{"compound": "monoclinic Hf₂FeP", "space_group": "P2₁/m", "method": "r²SCAN", "V/N [A^3/atom]": 16.5}
{"compound": "LaRuPdSi2", "space_group": "I-4m2", "method": "r²SCAN", "V/N [A^3/atom]": 17.9}
{"compound": "orthorhombic La₆In₅Ge", "space_group": "Cmmm", "method": "r²SCAN", "V/N [A^3/atom]": 29.9}
{"compound": "tetragonal SrAl₂Te₄", "space_group": "I422", "method": "r2SCAN+rVV10", "V/N [A^3/atom]": 33.0}
{"compound": "orthorhombic Mg₆Cu₂In", "space_group": "Immm", "method": "r²SCAN", "V/N [A^3/atom]": 19.7}
{"compound": "tetragonal Rb₂NaReO₄", "space_group": "I4̄", "method": "r²SCAN", "V/N [A^3/atom]": 18.6}
{"compound": "orthorhombic Zr₂AuIn", "space_group": "Pmmm", "method": "r²SCAN", "V/N [A^3/atom]": 20.8}
{"compound": "hexagonal Y₂Mg₃Cu", "space_group": "P6₃/mmc", "method": "r²SCAN", "V/N [A^3/atom]": 23.3}
{"compound": "triclinic ZnC₆H₂O₄N₂·2H₂O", "space_group": "P1̄", "lab value": "volume 9.71 Å³/atom (293 K, diffraction)", "method": "r2SCAN+rVV10", "V/N [A^3/atom]": 9.1}
{"compound": "monoclinic Sr₂Ag₃US₆", "space_group": "C2/m", "method": "r²SCAN", "V/N [A^3/atom]": 23.6}
{"compound": "monoclinic RbCePdTe₃", "space_group": "P2₁/m", "method": "r2SCAN+rVV10", "V/N [A^3/atom]": 35.0}
{"compound": "tetragonal Ba₂Sr₅Sb₃O₂", "space_group": "I4/mmm", "method": "r2SCAN+rVV10", "V/N [A^3/atom]": 30.2}
{"compound": "NaBaGaSe3", "space_group": "Pnma", "lab value": "volume 28.08 Å³/atom (296 K, diffraction)", "method": "r2SCAN+rVV10", "V/N [A^3/atom]": 27.9}
{"compound": "Ag2AuAl", "space_group": "C2/m", "method": "r²SCAN", "V/N [A^3/atom]": 16.6}
{"compound": "rhombohedral Li₄CeNp₃S₈", "space_group": "R3̄m", "method": "r²SCAN", "V/N [A^3/atom]": 21.9}
{"compound": "Cs2Pu3O6", "space_group": "C2/m", "method": "r2SCAN+U", "V/N [A^3/atom]": 21.3}
{"compound": "triclinic C₂₆H₃₂N₆NiO₈", "space_group": "P1̄", "method": "r2SCAN+rVV10", "V/N [A^3/atom]": 8.6}
{"compound": "monoclinic GaZr₅S₈", "space_group": "C2/m", "method": "r²SCAN", "V/N [A^3/atom]": 22.0}
{"compound": "tetragonal K₃PtF₇", "space_group": "P4/mbm", "method": "r²SCAN", "V/N [A^3/atom]": 16.1}
{"compound": "Ba2CuWO6", "space_group": "C2", "lab value": "Ba2CuWO6 (I4/m): volume 13.37 Å³/atom (diffraction)", "method": "r2SCAN+U", "V/N [A^3/atom]": 14.0}
{"compound": "orthorhombic NaZnSiO₃(OH)", "space_group": "P2₁2₁2₁", "method": "r²SCAN", "V/N [A^3/atom]": 11.5}
{"compound": "SrAg2SnSe2S2", "space_group": "C2", "method": "r2SCAN+rVV10", "V/N [A^3/atom]": 24.9}
{"compound": "tetragonal Cu₅ZnGa₂", "space_group": "I4/mmm", "method": "r²SCAN", "V/N [A^3/atom]": 12.5}
{"compound": "tetragonal Mg₉ZnGa₂", "space_group": "P4/mmm", "method": "r²SCAN", "V/N [A^3/atom]": 19.9}
{"compound": "orthorhombic NaEuTi₂O₆", "space_group": "Pmn2₁", "method": "r²SCAN", "V/N [A^3/atom]": 11.2}
{"compound": "cubic NbV", "space_group": "Pm3̄m", "method": "r²SCAN", "V/N [A^3/atom]": 16.1}
{"compound": "monoclinic Ca₂Ir₂Zn", "space_group": "C2/c", "method": "r²SCAN", "V/N [A^3/atom]": 20.6}
{"compound": "tetragonal Sc₄RhPd₃", "space_group": "P4/mmm", "method": "r²SCAN", "V/N [A^3/atom]": 17.5}
{"compound": "monoclinic Mn₄FeC₂", "space_group": "C2", "method": "r²SCAN", "V/N [A^3/atom]": 10.2}
{"compound": "rhombohedral CeAg₃Br₈", "space_group": "R3̄m", "method": "r2SCAN+rVV10", "V/N [A^3/atom]": 28.9}
{"compound": "hexagonal Hf₅Ge₃N", "space_group": "P6₃/mcm", "method": "r²SCAN", "V/N [A^3/atom]": 16.7}
{"compound": "MnPd4Ag3", "space_group": "I4/mmm", "method": "r²SCAN", "V/N [A^3/atom]": 15.8}